Calculated properties

According to LDA, ordered NaSe$_{0.5}$S$_{0.5}$ in P6$_3$mc, No. 186 (+0.8% biaxial strain in the (10-10) plane) has a hole eff. mass (directional harmonic avg.) of 0.560 m_e, a total energy per atom referenced to zero strain of 0.212 meV per atom and an average of the two in-plane principal stresses (tension taken as positive) of 0.400 GPa.
According to HSE06+D3, Zr$_2$HfS$_5$Te in P1, No. 1 (-1% biaxial strain in the (001) plane) has an average volume per atom of 24.5 Å3/atom.
According to PBEsol, SrFe2Se6 in P-31m (at 1 GPa) (remark: doubtful: the cells may differ in a second way, such as a distortion that only some of them made, so their differences needn't come from the stated change) has a volumetric change of -2.774 %.
At the LDA level, Fe7Al in I4/mmm (+3.6% biaxial strain in the (001) plane) shows a net magnetic moment μ of 1.62 μ_B/atom.
At the rVV10 level, C$_{22}$H$_{25}$Br$_2$NO$_2$S$_2$Pb in P$\bar{1}$, No. 2 shows a bulk elastic modulus of 10 GPa.
According to PBEsol, Co$_5$Mo in Cmmm, No. 65 (on the lattice of FeCo5) has an electronic DOS in a window of about ±0.2 eV centered on the Fermi energy of 1.351 states/eV per atom, a spin polarisation near the Fermi level of -13.72 %, a Voigt–Reuss–Hill shear modulus of 143.3 GPa, a Hill-averaged Young's modulus of 364.4 GPa, a maximum spin magnetic moment on a single atom of 0.984 Bohr magnetons and a Poisson's ratio (Hill) of 0.271.
In experiments on AlAs (F-43m), the volume is 22.67 Å³/atom (diffraction). At the GFN1-xTB (tight binding) level, zinc-blende AlAs in F$\bar{4}$3m, No. 216 shows an average volume per atom of 21.7 Å3/atom.
According to HSE12, Zr$_{27}$O$_{49}$ in P3m1, No. 156 (-0.8% biaxial strain in the (11-20) plane) has a theoretical minimum direct energy gap of 1.046 eV.
According to PBEsol, CoNi3GeSi3 in R3 (-1.5% biaxial strain in the (0001) plane) has an average volume per atom of 11.1 Å3/atom.
According to PBEsol, Ag2VGaO4 in C2/m has a formation energy of -1.44 eV atom⁻¹.
At the PBE0 level, AlAgMg$_2$Se$_4$ in I$\bar{4}$2m, No. 121 shows an average volume per atom of 25.5 Å3/atom.
At the mBEEF level, Sn$_2$VHfS$_8$ in P3m1, No. 156 shows an electronic DOS in a window of about ±0.4 eV centered on the Fermi energy of 0.183 states/eV per atom, a spin polarisation near the Fermi level of 87.74 % and a maximum spin magnetic moment on a single atom of 1.440 Bohr magnetons.
According to PBEsol, ZnLiPd$_2$Pt$_4$Mg$_8$ in P2/m, No. 10 has a theoretical bandgap energy of 0.00 eV.
At the r²SCAN level, AuFe in R$\bar{3}$m, No. 166 (spins alternating (0001) planes) shows a net magnetic moment μ of 0.00 μ_B/atom.
At the G0W0+BSE level, C7H7NO3S in P-1 (at 6 GPa) shows a binding energy of the lowest Q = 0 exciton of 1.125 eV, an excitation energy of the lowest-lying bright excitonic state of 3.026 eV and a refractive index n at 589 nm with electron-hole interaction of 2.046.
At the rev-vdW-DF2 level, PbSiC2 in Pmm2 shows an electronic DOS in a window of about ±0.2 eV centered on the Fermi energy of 0.334 states/eV per atom.